Computed values

| Compound | Space group | System | Method | Remark | Result | measured |
|---|---|---|---|---|---|---|
| Cu3Se2 | P-42_1m, No. 113 | +2% biaxial strain in (001), no Poisson relaxation | r2SCAN | - | density of states within about 0.2 eV of the Fermi level 0.855 states/eV per atom; energy relative to the unstrained cell 7.143 meV/atom; mean in-plane stress, positive in tension 3.088 GPa | - |
| CoFe | R-3m | -0.75% uniaxial strain along [0001] | MEAM (force field) | - | energy relative to the unstrained cell 2.962 meV/atom; uniaxial stress, positive in tension -6.305 GPa | - |
| TiS | R-3m, No. 166 | - | PBE | - | density of states within about 0.2 eV of the Fermi level 0.821 states/eV per atom | - |
| FeSi-type CoSi | - | under biaxial strain of -2% in the (001) plane | vdW-DF-cx | - | theoretical band gap 0.0 eV | - |
| Rb2GeSe3 | C2/m | -1.5% biaxial strain in the (001) plane | PBEsol | - | lattice constant a 13.72 Å; lattice constant b 6.977 Å; lattice constant c 10.00 Å; density 4.005 g/cm³; mean distance to the nearest neighbour 2.691 Å; shortest distance from Ge to its first shell of neighbours 2.307 Å | Rb2GeSe3 (C2/m): a = 13.885, b = 7.133, c = 9.984 Å (X-ray diffraction, on the paper's own axes) |
| Li10Ca3Fe2 | P6_3/mmc, No. 194 | - | PBE | - | volume 22 Å³ per atom | - |
| LaCuOSe | P4/nmm, No. 129 | under biaxial strain of +2% in the (001) plane | LDA | doubtful | mean in-plane stress, positive in tension 2.965 GPa | - |
| TiSn3S4Se4 | C2/m, No. 12 | under biaxial strain of +2% in the (010) plane | r2SCAN | - | energy relative to the unstrained cell 5.021 meV/atom; mean in-plane stress, positive in tension 1.662 GPa | - |
| CaMg2PBi | P3m1, No. 156 | under biaxial strain of +2.4% in the (11-20) plane | LAK | - | volume 27 Å³ per atom | - |
| InAlN2 | P3m1 | +1.5% uniaxial strain along [0001], other dimensions held | PBEsol | without LO-TO splitting | highest zone-center phonon frequency 686 cm⁻¹ | - |
| Ga3AsSb2 | I-4m2, No. 119 | uniaxial [001] strain of -2.4% | PBEsol | - | energy relative to the unstrained cell 2.824 meV/atom; uniaxial stress, positive in tension -1.355 GPa | - |
| fcc In | - | - | optB86b-vdW | - | density of states within about 0.2 eV of the Fermi level 0.464 states/eV per atom; mean Fermi velocity 14.04 10⁵ m/s; elastic constant C11 39.78 GPa; elastic constant C12 39.64 GPa; elastic constant C44 10.00 GPa | - |
| Cu2Sc3GaO8 | R-3m, No. 166 | under biaxial strain of -3% in the (11-20) plane | PBE | - | lattice constant c 14.33 Å; density 4.755 g/cm³; mean distance to the nearest neighbour 2.019 Å; shortest distance from Cu to its first shell of neighbours 1.954 Å; longest distance from Cu to its first shell of neighbours 2.043 Å; strain normal to the (11-20) plane 3.147 % | - |
| 2H-SnS2 | - | under biaxial strain of -1.6% in the (0001) plane | GW (G0W0 from PBE) | - | theoretical band gap 2.2 eV | unstrained SnS2 (berndtite, P-3m1): band gap = 2.1 eV |
| Sr2TiNbO6 | P4/mmm, No. 123 | under biaxial strain of -1.5% in the (001) plane | MACE-MPA-0 (machine-learned potential) | - | volume 13 Å³ per atom | - |
| PtCuAl4 | Cmmm, No. 65 | at 3 GPa | r2SCAN | - | volume 16 Å³ per atom | - |